With r²SCAN+rVV10, we obtain for Li2PtF (space group P63/mmc) an E_form of -1.85 eV/atom.

Calculations on orthorhombic Sr2Ca3Ge3 (space group #69) with r2SCAN yield an E_form of -0.70 eV/atom.

With PBE, we obtain for NbV2 (space group Fd-3m) an E_form of -0.04 eV/atom.

Calculations on tetragonal Sc2Pt2Sn (space group #127) with r²SCAN+rVV10 yield an E_form of -1.16 eV/atom.

With r²SCAN+rVV10, we obtain for tetragonal KRuP (space group #129) an E_form of -0.64 eV/atom.

With r²SCAN+U, we obtain for rhombohedral CoInO3 (space group #161) an E_form of -1.47 eV/atom.

With r²SCAN+rVV10, we obtain for In3Si2H2S3 (space group P21/m) an E_form of -0.39 eV/atom.

Calculations on tetragonal BaCd2In2 (space group #139) with PBEsol yield an E_form of -0.36 eV/atom.

With r2SCAN, we obtain for LuCuSi (space group P-6m2) an E_form of -0.66 eV/atom.

With r2SCAN, we obtain for rhombohedral LiMoN2 (space group #160) an E_form of -0.61 eV/atom. In experiments on LiMoN2 (R3), the formation enthalpy is -390 kJ/mol (high-temperature calorimetry).

With r²SCAN+rVV10, we obtain for orthorhombic Tl2Ag2SiS4 (space group #72) an E_form of -0.52 eV/atom.

Calculations on rhombohedral CaHgO2 (space group #166) with HSE06 yield an E_form of -1.77 eV/atom.

With r²SCAN+rVV10, we obtain for trigonal TlBiSeF2 (space group #156) an E_form of -1.59 eV/atom.

With r²SCAN+rVV10, we obtain for orthorhombic InHfS4Cl (space group #59) an E_form of -1.24 eV/atom.

Calculations on monoclinic Sr2(BH4)I3 (space group #6) with r2SCAN yield an E_form of -1.11 eV/atom.

With r2SCAN, we obtain for BaZnSbH (space group P3m1) an E_form of -0.82 eV/atom.